| Crystal | Symmetry | Theory | Mean atomic volume [Å³ per atom] | experiment |
|---|---|---|---|---|
| rhombohedral TiNbC2 | #166 | PET-OMAD-S (machine-learned potential) | 10 | - |
| monoclinic HfSnSe4 | #12 | PET-MAD-S 1.6+D3(BJ) (machine-learned potential) | 26 | - |
| 2H-zinc(II) sulfide | - | GGA-PBE | 20 | volume = 19.81 Å³/atom (diffraction) |
| cubic NaAgO | #216 | SevenNet-l3i5 (machine-learned potential) | 15 | NaAgO (I-4m2): volume = 17.37 Å³/atom (diffraction) |